DFT results

GFN1-xTB (tight binding) run on elemental silicon (C2/m, No. 12), +3.6% [100] uniaxial strain finished: lowest zone-centre optic mode frequency (negative when imaginary) = 90.69 cm-1
PET-OMat-S (machine-learned potential) run on Ag₃InO₂ (Cmce, No. 64), -1% (100) biaxial strain (remark: doubtful: it relaxed to a cell whose proportions differ from the given one's by over 8%) finished: volume per atom = 20.1 Å^3/atom
DFT-PBE run on MgLi₂Si₂O₆ (R3̄, No. 148), P = 9 GPa finished: crystallographic density Dx = 3.414 g/cm³, ⟨dNN⟩ = 1.829 Å, d_min(Li–first shell) = 2.006 Å, distance from Li to its farthest first-shell neighbor = 2.006 Å, ΔV/V = -20.01 %
PBE+D3(BJ) run on W3MoS8 (Imm2), +2.25% biaxial strain in the (010) plane, other dimensions held finished: harmonic mean of the directional hole effective masses = 0.615 m_e, strain energy = 15.32 meV/atom, mean in-plane normal stress in the tension-positive convention = 6.191 GPa
PBE+SOC run on gallium monophosphide (R3̄m, No. 166) finished: energy relative to zinc blende = 125.7 meV/atom
rev-vdW-DF2 run on Ge₄SSe₃ (P2₁, No. 4), -1.2% [010] uniaxial strain finished: cell parameter a = 7.712 Å, unit-cell edge length b = 4.317 Å, length of lattice vector c = 11.56 Å, crystallographic density Dx = 5.120 g/cm³, ⟨dNN⟩ = 2.543 Å, d_min(Ge–first shell) = 2.456 Å
SevenNet-l3i5 (machine-learned potential) run on Hf₂PbCaO₆ (P4/mmm, No. 123) finished: elastic constant C44 = 61.21 GPa, isotropic Poisson ratio (VRH) = 0.286, aggregate compressional wave velocity VP = 5.799 km/s, aggregate shear-wave velocity VS = 3.175 km/s, Debye temperature from elastic wave velocities = 436.4 K
DFT (LDA) run on SnCdO₂ (P4/nmm, No. 129), P = 0.5 GPa finished: harmonic mean of the directional hole effective masses = 0.650 m_e
DFT-PBEsol run on LiAlCo4Se8 (F-43m) finished: Voigt–Reuss–Hill shear modulus = 35.90 GPa, Young's modulus E in the Hill approximation = 94.34 GPa, elastic constant C11 = 118.1 GPa, elastic constant C12 = 67.65 GPa, elastic constant C44 = 45.49 GPa
DFT (LDA) run on Pb2ZrSnO6 (R3m) finished: volume per atom = 13.8 Å^3/atom
PET-OMAD-S (machine-learned potential) run on Cd2HgZnS4 (P3m1), +1.6% biaxial strain in the (0001) plane finished: strain energy = 3.727 meV/atom, mean in-plane normal stress in the tension-positive convention = 1.530 GPa
PET-MAD-S 1.6 (machine-learned potential) run on AlGa₃P₄ (P4̄m2, No. 115) finished: Voigt–Reuss–Hill shear modulus = 48.85 GPa, Young's modulus E in the Hill approximation = 121.4 GPa, elastic constant C11 = 153.3 GPa, elastic constant C12 = 25.95 GPa, elastic constant C13 = 56.80 GPa, elastic constant C33 = 122.8 GPa
DFT-PBEsol run on naquite (iron monosilicide) finished: crystallographic density Dx = 6.541 g/cm³, ⟨dNN⟩ = 2.256 Å, cell parameter a = 4.401 Å, average Fe-site bond length (13 nearest neighbors) = 2.517 Å; vs experiment: density = 6.1 g/cm³ (cubic, 298 K), a = 4.487 Å (single crystal, powder X-ray diffraction)
MACE-MPA-0 (machine-learned potential) run on Zn₃Mg₂O₅ (Imm2, No. 44), -0.5% (001) biaxial strain finished: volume per atom = 12.3 Å^3/atom
mBJ run on Al₃ScO₆ (Cm, No. 8) (remark: doubtful) finished: electron effective mass m* = 2.12 m_e
r²SCAN+D3(BJ) run on In₂SeS (P6̄m2, No. 187), +2% (0001) biaxial strain finished: cell parameter a = 4.025 Å, length of lattice vector c = 16.39 Å, crystallographic density Dx = 4.920 g/cm³, ⟨dNN⟩ = 2.602 Å, d_min(Se–first shell) = 2.643 Å, distance from Se to its farthest first-shell neighbor = 2.643 Å